Compound; Space group; Case; Method; Result; lab value
Cr3S4-type tricobalt tetraselenide; -; -; PBEsol; volume per atom 15.3 Å3/atom; volume = 16.40 Å³/atom (diffraction)
AlCo₂Li; Fm3̄m; -; a learned potential, on a structure that the potential relaxed and DFT didn't; "volume of the MLFF-optimized structure without DFT optimization 11.34 Å3/atom; energy of formation ΔEf from a machine-learned interatomic potential at the geometry optimized with that potential rather than DFT -0.081 eV per atom; ΔE_MLIP vs. competing phases (MLIP-relaxed, not DFT-relaxed) 218 meV/atom"; -
Al₂NbTi₂; C2/m; -; r²SCAN; "ρ_calc 4.87 g cm⁻³; cohesive energy per atom 4.94 eV per atom; DOS(EF) 0.473 per eV per atom"; -
CuTcO3; Cc; -; r²SCAN+U; magnetic moment per atom 0.00 μB/atom; -
F₇FeZr; P1̄; -; r²SCAN+U+rVV10; magnetic moment per atom 0.00 μB/atom; -
O₈Ta₂Zr; F222; -; r²SCAN; volume per atom 12.8 Å3/atom; -
CrO₄Sc; I4₁/amd; -; r²SCAN+U; calculated bandgap energy 0.28 eV; -
Cr₂GeC (chromium germanium carbide); P6₃/mmc; -; r²SCAN; "ρ_calc 6.64 g cm⁻³; formation energy ΔEcp relative to the most competing phases 13 meV/atom; cohesive energy per atom 4.65 eV per atom; DOS(EF) 0.69 per eV per atom"; Cr2GeC (211 MAX phase, P63/mmc): density = 6.9 g/cm³
Bi₂Cu₃O₆; R3̄m; -; r²SCAN+U+rVV10; "shear elastic modulus 19 GPa; tensile modulus 55 GPa"; -
Mn₃TiWZr; P6₃mc; -; r²SCAN; volume per atom 15.6 Å3/atom; -
BaZrSnO5; R3m; -; r²SCAN; magnetic moment per atom 0.00 μB/atom; -
Z-phase CrNTa; P4/nmm; -; PBEsol; "ρ_calc 12.58 g cm⁻³; formation energy ΔEcp relative to the most competing phases -1 meV/atom; DOS(EF) 0.33 per eV per atom"; -
As₃Ni₄Sb; P2₁/m; -; r²SCAN; E_f -0.26 eV per atom; -
Bi₂Sb₂Se₅Te; P1̄; (001) surface; r²SCAN+rVV10; surface energy γ 0.13 J/m^2; -
Mo₅N₄; P3m1; -; r²SCAN; "ρ_calc 9.24 g cm⁻³; cohesive energy per atom 5.71 eV per atom; DOS(EF) 0.41 per eV per atom"; -
C₃Nb₃Sb; P4/mmm; -; r²SCAN; E_f -0.52 eV per atom; -
MoSi2O7; Pnc2; -; r²SCAN+rVV10; E_f -2.62 eV per atom; -
Al₂F₈Sr; Cmmm; -; HSE06; calculated min. direct gap 9.64 eV; -
Cu2PtRuO5; Cmmm; -; r²SCAN; calculated bandgap energy 0.00 eV; -
MnN; P63/mmc; -; r²SCAN+rVV10; magnetic moment per atom 0.00 μB/atom; -
Ba₃N₄Zn₃; P4/mmm; -; r²SCAN; "ρ_calc 5.42 g cm⁻³; formation energy ΔEcp relative to the most competing phases 104 meV/atom; cohesive energy per atom 3.41 eV per atom; DOS(EF) 0.37 per eV per atom"; -
CuAuO(SeO3); P-1; -; r²SCAN+rVV10; "ρ_calc 6.83 g cm⁻³; cohesive energy per atom 3.72 eV per atom"; -
GaGe14As; F-43m; -; r²SCAN; "shear elastic modulus 48 GPa; tensile modulus 117 GPa"; -
Mg4Hf3V2N9; C2/m; double counting: fixed, bands: pbesol, kelvin: 600; PBEsol+DMFT at 600 K with a fixed double counting, paramagnetic; "paramagnetic DMFT band gap 0.0 eV; correlation-induced mass enhancement calculated with DMFT 1.88; Sommerfeld parameter γ per f.u. in dynamical mean-field theory (DMFT) 31.9 mJ/(mol K²); largest dynamically screened local magnetic moment along a single axis in the paramagnetic phase (DMFT) 0.78 Bohr magnetons; largest equal-time local moment ⟨m_z²⟩^(1/2) from dynamical mean-field theory (DMFT) 1.84 Bohr magnetons"; -